crystal, symmetry, case, method, remark, result, experimental value
CdGa₃In₂Sr₂Zn₂, C2, -, r²SCAN, -, electronic density of states near the Fermi level (within about 0.4 eV) 0.318 states/eV per atom; largest normal-mode wavenumber at the simulation cell's Brillouin-zone center 220.3 cm-1; enthalpy of mixing ΔH_mix from the Imm2 end members SrZnInGa₂ and SrZnInCd₂ 14.82 meV/atom, -
Cd₈S₆SeTe, R3m, -, r2SCAN+D3(BJ)-ATM+SOC, doubtful: it includes the strain energy of another functional's geometry, formation energy per atom -0.8 eV/atom, -
Ru₃V, P6₃/mmc, -, WC, -, electronic density of states near the Fermi level (within about 0.2 eV) 1.367 states/eV per atom, -
CuNi, Pm3̄m, -, PET-OMat-S (machine-learned potential), without LO-TO splitting, highest optical phonon frequency at Γ 265 cm-1, -
germanium, Cmcm, -, PBEsol, -, V/N 25 A^3/atom, "Ge (Fd-3m): volume 22.64 Å³/atom (298 K, diffraction)"
Ge₂PbSi₅, Pmm2, -, GFN1-xTB (tight binding), -, lowest q = 0 optical phonon frequency ν_opt (minus sign if imaginary) 26.44 cm-1, -
GeSb₂Se₄, R3̄m, -, r2SCAN+rVV10, doubtful: the gap is so narrow that the bands may be inverted, directionally averaged hole effective mass (harmonic mean) 0.192 m0, -
Au₄Cs₃Na, Pm3̄m, -, HSE06, -, formation energy per atom -0.1 eV/atom, -
N, Immm, at 3 GPa, r2SCAN+D3(BJ), -, volume change -23.92 %, -
Se₃TeTiZr, P3m1, -, r2SCAN+rVV10, without LO-TO splitting, highest optical phonon frequency at Γ 291 cm-1, -
NSiVW, Pmm2, -, PBEsol, -, electronic density of states near the Fermi level (within about 0.2 eV) 0.559 states/eV per atom; mean Fermi velocity ⟨vF⟩ 2.760 10⁵ m/s; Hill-averaged shear modulus GH 100.2 GPa; Hill Young's modulus EH 265.3 GPa; ħω_p (directional average) 3.406 eV; ρ0λ averaged over transport directions 15.33 10⁻¹⁶ Ω m², -
selenium dioxide, P4₂/mbc, -3% (001) biaxial strain, LDA, -, V/N 13 A^3/atom, "unstrained SeO2 (P42/mbc): volume 14.65 Å³/atom (173 K, diffraction)"
HgLaMg₂P₃, P6₃/mmc, -1.2% uniaxial strain parallel to [112̄0], PBEsol, -, lattice parameter along the a axis 4.252 Å; cell parameter along the c axis 21.12 Å; mass per unit volume 4.875 g cm⁻³; mean nearest-neighbor separation 2.603 Å; min. La–1NN distance 2.967 Å; distance from lanthanum to the furthest atom in its first coordination sphere 2.985 Å, -
La₂Pd₂Sn, Immm, -, PET-OMat-S (machine-learned potential), -, V/N 25 A^3/atom, -
BiHf₂NaO₆, Imm2, -, G0W0+BSE, -, binding energy Eb of the lowest-energy direct exciton 0.421 eV; energy of the first bright exciton 4.285 eV; refractive index at λ = 589 nm from the Bethe–Salpeter equation 2.380, -
Mg₅Se₂Te₃, R3m, -, MACE-MPA-0+D3(BJ) (machine-learned potential), -, formation energy per atom -1.0 eV/atom, -
Ba₂ScSr, F4̄3m, -, HSE06, -, stiffness matrix element C44 14.92 GPa; ν_VRH 0.218; longitudinal sound speed in the polycrystalline material 2.818 km/s; polycrystalline transverse sound velocity 1.692 km/s; Debye temperature from elastic constants 153.0 K, -
Mo₄TaW₃, Pmmm, +1.5% (100) biaxial strain, LAK, -, electronic density of states near the Fermi level (within about 0.2 eV) 0.465 states/eV per atom, -
aluminum thiophosphate, I4̄, -, LDA, -, V/N 21 A^3/atom, AlPS4 (P222): volume 23.99 Å³/atom (diffraction)
pyrite-type N₂Si, -, -, PET-MAD-S 1.6 (machine-learned potential), -, mean κ_lat (T = 300 K) 221.9 W/m·K; average lattice thermal conductivity of the isotopically pure crystal at room temperature 242.8 W/m·K, -
Al₂Ge₂SSe₃, Fmm2, -, PBEsol, -, formation energy per atom -0.5 eV/atom, -
Al₂AuCuTe₄, I4̄2m, -, PBEsol, -, bulk modulus K 57 GPa, -
Ag₂Au, I4/mmm, +3% (001) biaxial strain, PBEsol, -, lowest q = 0 optical phonon frequency ν_opt (minus sign if imaginary) 95.41 cm-1, -
S₂Se₄Sn₂Ti, P3̄m1, -, HSE06, doubtful: it includes the strain energy of another functional's geometry, formation energy per atom -0.7 eV/atom, -
LaNbS₄, I4₁/a, -, TM, -, formation energy per atom -1.4 eV/atom, -
cooperite (platinum(II) sulfide), -, strained +0.75% in shear between [110] and [001], BEEF-vdW, without LO-TO splitting, highest optical phonon frequency at Γ 439 cm-1, -
NiPt2Au9, C2/m, +3% biaxial strain in the (001) plane, HSE06, -, computed band gap Eg 0.0 eV, -
BaGe₆Ir₂Sr, Amm2, -, TPSS, doubtful: it includes the strain energy of another functional's geometry, formation energy per atom -0.6 eV/atom, -
GeMg₂N₄Pb, Pmn2₁, -, PBEsol, -, Debye temperature from elastic constants 460.3 K, -
iron(II) sulfide, P6₃/mmc, -, optPBE-vdW, -, V/N 13 A^3/atom, FeS (P-62c): volume 15.10 Å³/atom (diffraction)
Ge₄HfV₄Zr₃, I4mm, -, PBEsol, -, longitudinal sound speed in the polycrystalline material 5.805 km/s; polycrystalline transverse sound velocity 3.161 km/s; Debye temperature from elastic constants 413.7 K, -
Al₂GaInP₄, P4̄2m, -, GFN1-xTB (tight binding), -, V/N 23 A^3/atom, -